Simulation summary

NiSi2 (Fm-3m), -2.25% biaxial strain in the (110) plane
functional: optB86b-vdW
electronic density of states near the Fermi level (within about 0.2 eV): 0.299 states/eV per atom
mean Fermi velocity ⟨vF⟩: 6.549 10⁵ m/s
unscreened plasma energy averaged over polarisation directions: 5.685 eV
directionally averaged resistivity–mean free path product: 12.25 10⁻¹⁶ Ω m²
strain energy per atom: 9.515 meV/atom
average in-plane normal stress (+ tensile, − compressive): -5.239 GPa
measured: unstrained NiSi2 (Fm-3m): plasma energy = 4.6 eV (Drude fit to optical constants)

HfLiZn (P-6m2)
functional: HSE03
electronic density of states near the Fermi level (within about 0.2 eV): 0.523 states/eV per atom
mean Fermi velocity ⟨vF⟩: 4.073 10⁵ m/s

B3N2As (No. 156), pressurized to 8 GPa
functional: rev-vdW-DF2
electronic density of states near the Fermi level (within about 0.2 eV): 0.084 states/eV per atom

intermetallic ScCdNi4 (No. 216), +2% [001] uniaxial strain, lateral dimensions fixed
functional: GGA-PBEsol
electronic density of states near the Fermi level (within about 0.2 eV): 0.710 states/eV per atom
strain energy per atom: 3.928 meV/atom
tension-positive uniaxial stress: 4.710 GPa

V3B4 (vanadium boride) (No. 71), +2% [100] uniaxial strain, lateral dimensions fixed
functional: GGA-PBEsol
electronic density of states near the Fermi level (within about 0.2 eV): 0.408 states/eV per atom
strain energy per atom: 6.621 meV/atom
tension-positive uniaxial stress: 12.47 GPa

intermetallic BaSrPt (No. 107)
functional: r²SCAN
electronic density of states near the Fermi level (within about 0.2 eV): 0.580 states/eV per atom
intraband plasma frequency ωp (E ∥ c): 2.480 eV
c-axis resistivity scaling figure of merit (ρ0λ): 40.34 10⁻¹⁶ Ω m²

MoSi2-type Cr2Al, under uniaxial strain of +1% in the [100] direction
functional: HSE12
electronic density of states near the Fermi level (within about 0.2 eV): 0.379 states/eV per atom
mean Fermi velocity ⟨vF⟩: 5.787 10⁵ m/s
strain energy per atom: 1.463 meV/atom
tension-positive uniaxial stress: 3.725 GPa

Mo5Ru3 (Cmmm), on the lattice of Ta5Ru3
functional: GGA-PBEsol
electronic density of states near the Fermi level (within about 0.2 eV): 1.038 states/eV per atom

Sr2Pt3Ge (strontium platinum germanide) (No. 166)
functional: PBEsol+SOC
electronic density of states near the Fermi level (within about 0.2 eV): 0.502 states/eV per atom

Fe7Pd (Im-3m)
functional: LDA
electronic density of states near the Fermi level (within about 0.2 eV): 0.738 states/eV per atom
spin polarization ratio near the Fermi energy: -42.62 %
maximum local spin moment: 2.699 μB

intermetallic MnAu2Ga (No. 225), under uniaxial strain of +1.2% in the [110] direction
functional: GGA-PBEsol
electronic density of states near the Fermi level (within about 0.2 eV): 0.402 states/eV per atom
mean Fermi velocity ⟨vF⟩: 7.877 10⁵ m/s
spin polarization ratio near the Fermi energy: -18.34 %
maximum local spin moment: 3.837 μB

Nb3Te2 (niobium telluride) (No. 139), biaxially strained by +1% in the (001) plane
functional: r2SCAN+D3(BJ)
electronic density of states near the Fermi level (within about 0.2 eV): 0.485 states/eV per atom
strain energy per atom: 3.724 meV/atom
average in-plane normal stress (+ tensile, − compressive): 2.626 GPa

InSe (indium selenide) (No. 139)
functional: optB88-vdW
electronic density of states near the Fermi level (within about 0.2 eV): 0.295 states/eV per atom
mean Fermi velocity ⟨vF⟩: 3.694 10⁵ m/s

Ba2MgAu (Amm2)
functional: HSE
electronic density of states near the Fermi level (within about 0.2 eV): 0.617 states/eV per atom
mean Fermi velocity ⟨vF⟩: 4.063 10⁵ m/s

intermetallic RhPd2Sn (No. 123)
functional: optB88-vdW
electronic density of states near the Fermi level (within about 0.2 eV): 1.027 states/eV per atom
mean Fermi velocity ⟨vF⟩: 2.763 10⁵ m/s

Mn2AlB2 MAB phase (No. 65), biaxially strained by +3% in the (001) plane
functional: GGA-PBEsol
electronic density of states near the Fermi level (within about 0.2 eV): 0.576 states/eV per atom
spin polarization ratio near the Fermi energy: 11.64 %
maximum local spin moment: 0.518 μB
strain energy per atom: 25.08 meV/atom
average in-plane normal stress (+ tensile, − compressive): 13.90 GPa
measured: unstrained Mn2AlB2 (Cmmm): ordered moment = 0.71 μB (for Mn, 1.6 K, neutron powder diffraction)

TaV2Si6 (tantalum vanadium silicide) (No. 21)
functional: optB88-vdW
electronic density of states near the Fermi level (within about 0.2 eV): 0.494 states/eV per atom

V4N2AsSb (No. 187)
functional: LAK
electronic density of states near the Fermi level (within about 0.2 eV): 0.836 states/eV per atom

α-Ti (No. 194), biaxially strained by -1.2% in the (10-10) plane
functional: AM05
electronic density of states near the Fermi level (within about 0.2 eV): 1.147 states/eV per atom
mean Fermi velocity ⟨vF⟩: 2.669 10⁵ m/s
strain energy per atom: 3.737 meV/atom
average in-plane normal stress (+ tensile, − compressive): -2.279 GPa

MgVGe (P4/nmm), at 4 GPa
functional: r²SCAN
electronic density of states near the Fermi level (within about 0.2 eV): 0.507 states/eV per atom

intermetallic MoPd4 (No. 87), biaxially strained by +2% in the (001) plane
functional: LDA
electronic density of states near the Fermi level (within about 0.2 eV): 0.777 states/eV per atom
strain energy per atom: 9.210 meV/atom
average in-plane normal stress (+ tensile, − compressive): 4.990 GPa

intermetallic MoPd (No. 51)
functional: HSE
electronic density of states near the Fermi level (within about 0.2 eV): 0.554 states/eV per atom
mean Fermi velocity ⟨vF⟩: 4.849 10⁵ m/s

intermetallic Au2AgZn (No. 123), pressurized to 16 GPa
functional: r²SCAN
electronic density of states near the Fermi level (within about 0.2 eV): 0.242 states/eV per atom
mean Fermi velocity ⟨vF⟩: 12.77 10⁵ m/s

HfTiC (Fmmm), on the lattice of HfMoC
functional: r²SCAN
electronic density of states near the Fermi level (within about 0.2 eV): 0.539 states/eV per atom
unscreened plasma energy averaged over polarisation directions: 4.326 eV
directionally averaged resistivity–mean free path product: 11.97 10⁻¹⁶ Ω m²